Computed values

LDA gives In5P2As2Sb in R3m a lattice constant a of 4.268 Å, a lattice constant c of 52.44 Å, a density of 5.465 g/cm³ and a mean distance to the nearest neighbour of 2.582 Å. GGA-PBEsol predicts that GeSi3 in P3m1 (+0.8% [0001] uniaxial strain) has a lowest optical phonon at the zone centre (negative if imaginary) of 83.52 cm⁻¹. PBE+U gives SbFeO3 in R3c (alternating spin-up and spin-down (0001) planes) (remark: doubtful: it includes the strain energy of another functional's geometry) an energy relative to the ferromagnetic start of -945.5 meV per Fe atom. rev-vdW-DF2 gives TaMoSeSTe2 in P3m1 a density of states within about 0.2 eV of the Fermi level of 0.585 states/eV per atom. GGA-PBE gives In2Ga2SeTe3 in Fmm2 (+3.6% shear strain between [010] and [100]) a computed band gap of 0.00 eV. HSE predicts that a sheet of MoS2 (+1% uniaxial strain in its plane, at right angles to a shortest lattice vector) has an electron affinity of 4.32 eV. SevenNet-0 (machine-learned potential) predicts that Zr3GeO8 in Pmmm (remark: without LO-TO splitting) has a top optical phonon of 798 cm⁻¹. PBE+D3(BJ) predicts that Hf3Te4 in R-3m (biaxial ε∥ = +1.5%, (0001) plane) has a lattice constant a of 3.799 Å, a lattice constant c of 46.19 Å, a density of 9.027 g/cm³, a mean distance to the nearest neighbour of 2.846 Å, a shortest distance from Hf to its first shell of neighbours of 2.837 Å and a longest distance from Hf to its first shell of neighbours of 3.197 Å. GGA-PBEsol predicts that Si5Ge3 in P-43m has an energy of formation of 0.02 eV per atom. r²SCAN predicts that Ag3SnP7 in P21/m (biaxial ε∥ = +2%, (001) plane) has a longest distance from Sn to its first shell of neighbours of 2.880 Å and a strain normal to the (001) plane of -0.842 %. r2SCAN+D3(BJ) predicts that RbCuTe in P4/nmm has a lowest optical phonon at the zone centre (negative if imaginary) of -64.36 cm⁻¹. MACE-MPA-0 (machine-learned potential) predicts that LaLuAl2O6 in Imm2 has a lowest optical phonon at the zone centre (negative if imaginary) of -53.25 cm⁻¹. Experiment gives ReSTe (F-43m) a volume of 21.11 Å³/atom (296 K, diffraction). r2SCAN+D3(BJ) gives ReSTe in P-6m2 a volume of 21.2 Å³ per atom. GGA-PBEsol gives TaW in Cmmm (-3% [100] uniaxial strain) a lattice constant a of 3.110 Å, a lattice constant b of 4.612 Å, a lattice constant c of 4.564 Å, a density of 18.51 g/cm³, a mean distance to the nearest neighbour of 2.761 Å and a shortest distance from W to its first shell of neighbours of 2.761 Å. PW91 predicts that Sc3In2N5 in I4/mmm has a computed smallest direct gap of 0.601 eV. r2SCAN+D3(BJ) predicts that ZnLa2P2Te in P-6m2 (biaxial ε∥ = +1.5%, (0001) plane) has a computed band gap of 1.57 eV. In the lab, FeS2 (Pa-3) shows a volume of 13.25 Å³/atom (295 K, diffraction). GGA-PBE gives pyrite FeS2 in Pa-3 a volume of 13.1 Å³ per atom. LDA (VWN) predicts that CdZn3O4 in P-43m (remark: doubtful: the gap is so narrow that the bands may be inverted) has a mean electron mass of 0.06 electron masses. SevenNet-l3i5 (machine-learned potential) gives InGa3O6 in Cm (+2% biaxial strain in the (010) plane, other dimensions held) an energy relative to the unstrained cell of 9.118 meV/atom and a mean in-plane stress, positive in tension of 5.879 GPa. GW (G0W0 from PBE) predicts that InGa2AlP4 in Pm (+1.5% (010) biaxial strain, out-of-plane dimension fixed) has a computed smallest direct gap of 1.617 eV. PW91 predicts that GeSc2S2Te2 in I-4m2 (remark: doubtful: it includes the strain energy of another functional's geometry) has an energy of formation of -0.99 eV per atom. SCAN gives Pt4Pd in R-3m (biaxial ε∥ = +1.6%, (0001) plane) a density of states within about 0.2 eV of the Fermi level of 1.709 states/eV per atom. GGA-PBE predicts that MgCdSn2O6 in R3 has an energy of formation of -1.75 eV per atom. GGA-PBEsol gives Li3TaNb2O9 in Cmmm a density of 4.847 g/cm³, a mean distance to the nearest neighbour of 2.013 Å, a lattice constant a of 5.518 Å, a lattice constant b of 16.84 Å, a lattice constant c of 3.919 Å and a mean distance from the Li site to its 12 nearest neighbours of 2.763 Å.